DFT results

crystal  symmetry  system  theory  result  experimental value
YSc₂O₄  Pm, no. 6  (201̄)-oriented surface  r²SCAN  surface energy 1.23 J/m²  -
La(CN₂)Cl  P2₁/m, no. 11  -  r²SCAN  B0 82 GPa  -
La4Sn3  I-43d  -  HSE06  Λ50 at 300 K (phonon BTE, HSE06) 17.5 nm; Γ_4ph/Γ_total of heat-carrying modes (300 K, BTE, HSE06) 7.6 %  -
Sr3Al3NbSi2O14  P321  -  HSE06  κL along the highest-κL direction (HSE06, 300 K) 3.14 W/(m·K)  -
dicalcium germanate  Cmcm, no. 63  -  r2SCAN0  calculated minimum direct energy gap 6.39 eV; ρ_calc 3.72 g/cm³; energy relative to competing phases 59 meV atom⁻¹  Ca2GeO4 (α): density 3.62 g/cm³
Li₄Mn₃V₃W₂O₁₆  Cm, no. 8  gap: own, wavelength: 589, thickness: 500  r2SCAN+U  calculated absorption onset relative to the band gap 0.27 eV; calculated EP at the smallest direct gap 0.02 eV; refractive index at a wavelength of 589 nm 2.41; birefringence at 589 nm 0.384  -
Cu2ZnGeSe2S2  C2  -  r²SCAN  average volume per atom 20.1 Å3/atom  -
Sm2Be2GeO7  P-421m  -  r2SCAN+rVV10  average volume per atom 11.3 Å3/atom  volume 11.47 Å³/atom (diffraction)